DFT results

antifluorite Mg2Ge (space group Fm-3m)
functional: DFT (LDA)
bulk modulus: 56 GPa
expt.: bulk modulus = 54.6 GPa (single crystal, from measured single-crystal elastic constants)

monoclinic Ba₂La₂O₂Se₃ (space group C2/m, #12)
functional: hybrid DFT (HSE06)
bulk modulus: 42 GPa